Simulation summary

SrCO3 (strontium carbonate) in No. 11; HSE06; theoretical band-gap energy: 6.5 eV
chalcopyrite CuGaSe2 in I-42d; HSE06; theoretical band-gap energy: 1.4 eV; vs experimental value: band gap = 1.63 eV (chalcopyrite, 298 K, one of two listed values)
HgO in P3221, +2.4% uniaxial strain along [0001]; HSE06+D3 (remark: doubtful: two programs disagree under rVV10); theoretical band-gap energy: 2.7 eV; vs experimental value: unstrained HgO (Pnma): band gap = 2.19 eV (powder, photoconductivity)
In1 Ni1 Y2 in No. 123; HSE06; theoretical band-gap energy: 0.0 eV
In5 N2 P1 Sb2 in No. 44; HSE06; theoretical band-gap energy: 0.0 eV
H1 S2 Ta1 in No. 160; GW (G0W0@HSE06); theoretical band-gap energy: 3.2 eV
AlB2-type ZrB2 in P6/mmm, +1% biaxial strain in the (10-10) plane, other dimensions held; HSE06; theoretical band-gap energy: 0.0 eV
TiPdAl in P-62m; HISS+SOC; theoretical band-gap energy: 0.0 eV
Ta2C in R-3m, on the lattice of Zr2C; PBEsol; theoretical band-gap energy: 0.0 eV; vs experimental value: unstrained Ta2C (hexagonal L'3 type, P63/mmc): band gap = 0 eV (a metal, no gap)
Br3 Cl1 Cs2 Hg1 in No. 71, +0.5% biaxial strain in the (100) plane; AM05; theoretical band-gap energy: 1.2 eV
MgSiO3 (magnesium metasilicate) in No. 72, +3.38% shear strain between [001] and [010]; GW (G0W0@r²SCAN); theoretical band-gap energy: 7.3 eV; vs experimental value: unstrained MgSiO3 (enstatite, Pbca): band gap = 8.8 eV (300 K, normal-incidence specular reflectance)
As1 Cu5 Y1 in No. 123; vdW-DF3-opt2; theoretical band-gap energy: 0.0 eV
Al3 Lu1 O6 in No. 146; DD-RSH-CAM; theoretical band-gap energy: 8.8 eV
Al6 Co1 Ir2 Ti3 in No. 65, at 20 GPa; PBEsol; theoretical band-gap energy: 0.0 eV
InS (indium(II) sulfide) in No. 166, -3% biaxial strain in the (0001) plane; HSE06+D3(BJ); theoretical band-gap energy: 2.2 eV; vs experimental value: unstrained InS (orthorhombic, Pnnm): band gap = 1.9 eV
Si5 Sn1 in No. 156; PBEsol; theoretical band-gap energy: 0.0 eV